Calculated properties

With MACE-MPA-0+D3(BJ) (machine-learned potential), we obtain for tetragonal BaTiO₃ an atomic volume of 13.0 Å³/atom. Experimentally, it has a volume of 12.81 Å³/atom (298 K, diffraction).
With PET-OMat-S (machine-learned potential), we obtain for tetragonal double perovskite Sr₂CdWO₆ an atomic volume of 14.2 Å³/atom.
Calculations on NaIn (Fd-3m) with PBE+D3(BJ) yield an atomic volume of 23.8 Å³/atom. Measurements on NaIn (Fd-3m) find a volume of 24.63 Å³/atom (diffraction).
Calculations on RuIr (R3̄m) with PET-OMat-S (machine-learned potential) yield an atomic volume of 14.2 Å³/atom.
With EAM (force field), we obtain for Fe4Co3Ni (Cmmm) an atomic volume of 11.4 Å³/atom.
With DFT-r2SCAN, we obtain for RbScPBr (R3m) an atomic volume of 28.2 Å³/atom.
With Tersoff (force field), we obtain for SiGe (Cm) an atomic volume of 21.3 Å³/atom.
Calculations on Li₃ZnSn (R3m) with DFT-PBE yield an atomic volume of 17.0 Å³/atom.
With SCAN, we obtain for Ba-122 (BaFe₂As₂) (remark: doubtful) an atomic volume of 19.2 Å³/atom. In experiments on BaFe2As2 (I4/mmm), the volume is 20.43 Å³/atom (293 K, diffraction).
Calculations on W₃SnSe₃Te₅ (Pm) with r2SCAN+D3(BJ) yield an atomic volume of 25.0 Å³/atom.
With DFT-PBE, we obtain for MgMnTe₂ (P4̄m2) an atomic volume of 32.6 Å³/atom.
Calculations on rutile GeO₂ (-0.75% uniaxial deformation along [001]) with rigid-ion Morse (force field) yield an atomic volume of 9.4 Å³/atom. Measurements on unstrained GeO2 (P42/mnm) find a volume of 9.20 Å³/atom (diffraction).
With r2SCAN+rVV10, we obtain for Cu3Au-type HfIr₃ an atomic volume of 15.2 Å³/atom. As measured, it has a volume of 15.13 Å³/atom (diffraction).
Calculations on Cd₃Cu₅ (Pmm2) with PET-MAD-S 1.6 (machine-learned potential) yield an atomic volume of 15.0 Å³/atom.
Calculations on ordered Ga₀.₅Al₀.₅N (P3m1) (ε_biax = +1.2% in the (0001) plane) with DFT-PBE yield an atomic volume of 11.4 Å³/atom.
With DFT (LDA), we obtain for PrFe₂GaPb (I4mm) (remark: not the ground state) an atomic volume of 18.5 Å³/atom.
Calculations on ordered In₀.₆Al₀.₄As₀.₄Sb₀.₆ (R3m) with PET-OMat-S (machine-learned potential) yield an atomic volume of 31.1 Å³/atom.
Calculations on SnSiTe (P4/nmm) with PBE+D3(BJ) yield an atomic volume of 23.9 Å³/atom.
Calculations on In₂BP₂As (Imm2) with DFT (LDA) yield an atomic volume of 20.3 Å³/atom.
With DFT-PBEsol, we obtain for InGaSb2 (Cm) (R3m order) an atomic volume of 31.6 Å³/atom.
Calculations on NaLiO (F4̄3m) with SevenNet-0 (machine-learned potential) yield an atomic volume of 11.6 Å³/atom.
With PET-MAD-S 1.6 (machine-learned potential), we obtain for BaTiTe3 (P63/mmc) (-2% biaxial strain in the (0001) plane) an atomic volume of 31.1 Å³/atom.
Calculations on ordered Ge₀.₇₅Si₀.₂₅ (C2/m) (+1% uniaxial deformation along [001]) with DFT (LDA) yield an atomic volume of 21.6 Å³/atom.
Calculations on AgInOS (P3m1) (external pressure of 2 GPa) with PET-OMat-S (machine-learned potential) yield an atomic volume of 19.7 Å³/atom.